Computed values

formula; symmetry; system; theory; remark; result; measured
In2GaN3; P3m1; -; GGA-PBEsol; -; volume 14.1 Å³/atom; -
NiTa2; Fm-3m; +1.6% uniaxial strain along [001]; GGA-PBEsol; -; "density of states within about 0.2 eV of the Fermi level 1.222 states/eV per atom; energy relative to the unstrained cell 1.871 meV/atom; uniaxial stress, positive in tension 2.501 GPa"; -
lanthanum scandium aluminum oxide (La2ScAl3O9); Cmmm; at p = 4 GPa; GGA-PBE; -; "lattice constant a 5.301 Å; lattice constant b 15.83 Å; lattice constant c 3.744 Å; density 5.787 g/cm³; mean distance to the nearest neighbour 2.007 Å; shortest distance from Sc to its first shell of neighbours 2.517 Å"; -
cesium bismuth niobium chloride (Cs4BiNbCl12); R-3m; -; PBE+D3(BJ); -; volume 32.5 Å³/atom; -
C; Fd-3m; -; GGA-PBE; -; calculated band gap 4.13 eV; band gap 5.47 eV (diamond)
cesium titanium tin chloride (Cs4TiSnCl12); P4/mmm; -; r²SCAN; -; calculated band gap 2.65 eV; -
NiSi; Pnma; on the lattice of PtSi; GGA-PBE; -; "mean distance to the nearest neighbour 2.409 Å; mean distance from the Ni site to its 10 nearest neighbours 2.698 Å"; -
magnesium mercury zinc sulfide (MgHg3Zn2S6); P3m1; -; GGA-PBEsol; doubtful: the gap is so narrow that the bands may be inverted; mean electron mass 0.06 m_e; -